| Crystal | Space group | System | Theory | Remark | Result | experiment |
|---|---|---|---|---|---|---|
| SnZrHf₂S₈ | P2/m | - | SevenNet-l3i5+D3(BJ) (machine-learned potential) | - | volume 22.0 Å³/atom | - |
| NbTi₂KO₆ | C2/m | - | r2SCAN | - | formation energy -2.88 eV/atom | - |
| Ti₂BN | Cmcm | -1.5% [010] uniaxial strain | r2SCAN | - | density of states within about 0.2 eV of the Fermi level 0.355 states/eV per atom; energy relative to the unstrained cell 2.636 meV/atom; uniaxial stress, positive in tension -5.587 GPa | - |
| In₂Hf₃ | R3̄m | at a pressure of 1 GPa | r2SCAN | - | volume 21.4 Å³/atom | - |
| As₂NbTe₃ | P3̄m1 | - | r²SCAN+rVV10 | - | formation energy 0.16 eV/atom | - |
| MoCr₆Nb | P4/mmm | +3.38% [100]/[001] shear strain | PBEsol | - | density of states within about 0.2 eV of the Fermi level 0.556 states/eV per atom; energy relative to the unstrained cell 4.172 meV/atom; shear stress 3.128 GPa | - |
| Sr3V2O8 | C2 | - | DD-r²SCANH | - | calculated band gap 6.33 eV | Sr3V2O8 (R-3m): band gap 3.45 eV (powder, 295 K, UV-visible diffuse reflectance) |
| Zn₃Hg₂MgS₆ | Cm | - | PBEsol | - | density 5.203 g/cm³; mean distance to the nearest neighbour 2.375 Å; lattice constant a 20.68 Å; lattice constant b 3.919 Å; lattice constant c 6.410 Å; β of the conventional cell 90.22 ° | - |
| Sn₃MoSe₈ | P3̄m1 | - | rev-vdW-DF2 | - | formation energy -0.30 eV/atom | - |
| Al₃Zn₃Zr₂ | Pmmm | - | PET-MAD-S 1.6 (machine-learned potential) | - | bulk modulus 101 GPa | - |
| BiScZn | P4/nmm | - | vdW-DF2 | - | lowest optical phonon at the zone centre (negative if imaginary) 52.85 cm⁻¹ | - |
| NiMnS₂O₈ | P3̄m1 | - | mTASK | doubtful | mean electron effective mass 6.40 m_e | - |
| FeTi₃Te₆ | R3̄ | - | AM05 | doubtful: it includes the strain energy of another functional's geometry | formation energy -0.58 eV/atom | - |
| Zn₃Cd₃Se₅Te | P3m1 | -0.8% (0001) biaxial strain | GLLB-SC | - | calculated smallest direct gap 0.972 eV | - |
| Cu₈CaBaP₄ | C2/m | - | r2SCAN | - | shortest distance from Ba to its first shell of neighbours 3.277 Å; longest distance from Ba to its first shell of neighbours 3.520 Å | - |
| YbRbO₂ | R3̄m | - | HSE06 | doubtful | hole mass (harmonic mean over directions) 0.959 m_e | - |